| compound | symmetry | case | method | remark | result | lab value |
|---|---|---|---|---|---|---|
| monoclinic silicon phosphide | C2/m | uniaxial [010] strain of +3% | LC-ωPBE | - | computed smallest valence-to-conduction band gap at the same k-point 5.563 eV | unstrained SiP (Cmc21): band gap = 1.71 eV |
| rhombohedral Sc5N4 | R-3m | - | optB88-vdW | - | DOS within ~0.2 eV of EF 0.302 states/eV per atom | - |
| Sc8Li3Mg | Cm | - | DFT-PBEsol | - | atomic volume 22.2 A^3/atom | - |
| cubic Ni3MnS4 | P-43m | - | BEEF-vdW | - | atomic volume 17.5 A^3/atom | - |
| cubic FeCo2Si | Fm-3m | under uniaxial strain of -3.6% in the [001] direction, other dimensions fixed | HSEsol | - | magnetization M 1.50 μ_B/atom | unstrained FeCo2Si (Fm-3m): saturation moment per atom = 1.48 μB (1.8 K, SQUID magnetometry) |
| CdHgZn3Te5 | R3m | - | r2SCAN-L | doubtful: it includes the strain energy of another functional's geometry | E_f -0.43 eV atom⁻¹ | - |
| anatase-type zirconium dioxide | I4_1/amd | - | CAM-B3LYP | - | computed smallest valence-to-conduction band gap at the same k-point 9.032 eV | ZrO2 (monoclinic, P21/c): smallest direct gap = 5.3 eV (electron energy loss spectroscopy) |
| trigonal TlGeSbBr6 | P312 | - | DFT-PBEsol | - | frequency of the lowest Γ-point optical mode (negative values denote imaginary frequencies) 14.92 1/cm; one-third of the trace of the high-frequency dielectric tensor 5.297; zero-frequency electronic refractive index (directional average) 2.302 | - |